We ran r²SCAN, averaged at 300 K on ThTeO$_{5}$ (space group C2/c, no. 15) and found that its mean hole mass is 2.80 mₑ. We ran a calculation of effective masses (r²SCAN on HSE06+D3's structure, without spin-orbit coupling) on GaSeCl (space group Pca2$_{1}$, no. 29) and found that its mean hole mass is 1.77 mₑ, its density-of-states mass of the electrons is 0.42 mₑ, its electron mass in the lightest direction is 0.35 mₑ, its electron mass in the heaviest direction is 0.50 mₑ, its electrons' distance to the next band at their edge is 0.45 eV and its density-of-states mass of the holes is 4.07 mₑ. When Ac$_{2}$Th$_{2}$O$_{6}$Te (space group Cmcm, no. 63) is calculated with r²SCAN, averaged at 300 K, the mean hole mass is 0.64 mₑ. We ran r²SCAN+rVV10, averaged at 300 K on SrSnS$_{2}$ (space group Pm, no. 6) and found that its mean hole mass is 0.24 mₑ. When ordered Ba$_{0.5}$Sr$_{0.5}$Hf$_{0.5}$Zr$_{0.5}$O$_{3}$ (space group F$\bar{4}$3m, no. 216) is calculated with a calculation of effective masses (r²SCAN on HSE06's structure, without spin-orbit coupling), the mean hole mass is 2.03 mₑ, the density-of-states mass of the electrons is 1.44 mₑ, the electron mass in the lightest direction is 0.54 mₑ, the electron mass in the heaviest direction is 0.54 mₑ, the electrons' distance to the next band at their edge is 0.00 eV and the density-of-states mass of the holes is 6.30 mₑ. We ran r²SCAN+D4, averaged at 300 K on bismuth bromide (space group R$\bar{3}$, no. 148) and found that its mean hole mass is 4.13 mₑ. We ran r²SCAN, averaged at 300 K on SrZnGaP$_{2}$ (space group R$\bar{3}$m, no. 166) and found that its mean hole mass is 0.266 mₑ. When half-Heusler ScPtSb is calculated with a calculation of effective masses (r²SCAN on HSE06+D3's structure, without spin-orbit coupling), the mean hole mass is 0.37 mₑ, the density-of-states mass of the electrons is 2.77 mₑ, the electron mass in the lightest direction in r2SCAN is 1.07 mₑ, the electron mass in the heaviest direction is 1.07 mₑ, the electrons' distance to the next band at their edge is 0.78 eV and the density-of-states mass of the holes is 1.35 mₑ. We ran r²SCAN+D4, averaged at 300 K on tetragonal silver iodide (space group P4/nmm, no. 129) and found that its mean hole mass is 0.78 mₑ. When LiLa4AgO8 (space group Cmmm) is calculated with r²SCAN, averaged at 300 K, the mean hole mass is 2.23 mₑ. We ran r²SCAN+rVV10, averaged at 300 K on Zn2Al3Sb3Se2 (space group Imm2) and found that its mean hole mass is 0.30 mₑ. We ran r²SCAN+rVV10, averaged at 300 K on RbTlBr3 (space group Fm-3m) and found that its mean hole mass is 0.48 mₑ. When Zn3SeS2 (space group Pmn21) is calculated with r²SCAN, averaged at 300 K, the mean hole mass is 0.53 mₑ. We ran r²SCAN+rVV10, averaged at 300 K on RbAgTe (space group P6$_{3}$/mmc, no. 194) and found that its mean hole mass is 0.37 mₑ. When chromium sulfide bromide (space group P4$_{2}$/mmc, no. 131) is calculated with r²SCAN+rVV10, averaged at 300 K, the mean hole mass is 0.86 mₑ. When Ba2CdTeO6 (space group Fm-3m) is calculated with r²SCAN, averaged at 300 K, the mean hole mass is 2.50 mₑ. When KPb$_{2}$Ta$_{3}$O$_{10}$ (space group P4/mmm, no. 123) is calculated with r²SCAN, averaged at 300 K, the mean hole mass is 0.77 mₑ. When 3R-WSe2 (space group R3m) is calculated with r²SCAN+D4, averaged at 300 K, the mean hole mass is 0.86 mₑ. Experimentally, WSe2 (single layer, P63/mmc) has a hole mass of 0.54 m_e (monolayer, film, ARPES). We ran a calculation of effective masses (r²SCAN on HSE06's structure, without spin-orbit coupling) on rock-salt magnesium oxide and found that its mean hole mass is 2.24 mₑ, its density-of-states mass of the electrons is 0.37 mₑ, its electron mass in the lightest direction is 0.37 mₑ, its electron mass in the heaviest direction is 0.37 mₑ, its electrons' distance to the next band at their edge is 5.00 eV and its density-of-states mass of the holes is 5.03 mₑ. When NbSe$_{2}$Br$_{2}$ (space group C2/m, no. 12) is calculated with r²SCAN+rVV10, averaged at 300 K, the mean hole mass is 2.00 mₑ. When BaSrPb (space group Pnma, no. 62) is calculated with r²SCAN+rVV10, averaged at 300 K, the mean hole mass is 0.26 mₑ. When ScGaO$_{3}$ (space group C2/m, no. 12) is calculated with r²SCAN, averaged at 300 K, the mean hole mass is 3.09 mₑ. When RaBeO$_{2}$ (space group Cmce, no. 64) is calculated with r²SCAN, averaged at 300 K, the mean hole mass is 1.86 mₑ. We ran a calculation of effective masses (r²SCAN on HSE06's structure, without spin-orbit coupling) on Tl$_{5}$O$_{2}$Cl (space group Pm, no. 6) and found that its mean hole mass is 0.40 mₑ, its density-of-states mass of the electrons is 0.51 mₑ, its electron mass in the lightest direction is 0.18 mₑ, its electron mass in the heaviest direction is 3.23 mₑ, its electrons' distance to the next band at their edge is 0.24 eV and its density-of-states mass of the holes is 0.87 mₑ. We ran a calculation of effective masses (r²SCAN on HSE06's structure, without spin-orbit coupling) on Ruddlesden-Popper Ba2PbO4 (space group I4/mmm) and found that its mean hole mass is 1.96 mₑ, its density-of-states mass of the electrons is 0.47 mₑ, its electron mass in the lightest direction is 0.44 mₑ, its electron mass in the heaviest direction is 0.50 mₑ, its electrons' distance to the next band at their edge is 2.99 eV and its density-of-states mass of the holes is 6.96 mₑ. We ran r²SCAN+D4, averaged at 300 K on GaTeI (space group Pnma) and found that its mean hole mass is 0.88 mₑ. We ran r²SCAN, averaged at 300 K on lithium gallate (space group I$\bar{4}$2d, no. 122) and found that its mean hole mass is 2.32 mₑ. When tetragonal lead titanate (space group P4mm, no. 99) is calculated with r²SCAN, averaged at 300 K, the mean hole mass is 0.57 mₑ. When LiCu$_{5}$I$_{6}$ (space group P3m1, no. 156) is calculated with r²SCAN+D4, averaged at 300 K, the mean hole mass is 3.08 mₑ. When Sr4Bi2O (space group I4mm) is calculated with r²SCAN+rVV10, averaged at 300 K, the mean hole mass is 0.39 mₑ. We ran r²SCAN+rVV10, averaged at 300 K on PdSeIBr (space group P$\bar{1}$, no. 2) and found that its mean hole mass is 0.82 mₑ. When double perovskite barium calcium tungstate (space group Fm$\bar{3}$m, no. 225) is calculated with r²SCAN, averaged at 300 K, the mean hole mass is 2.52 mₑ.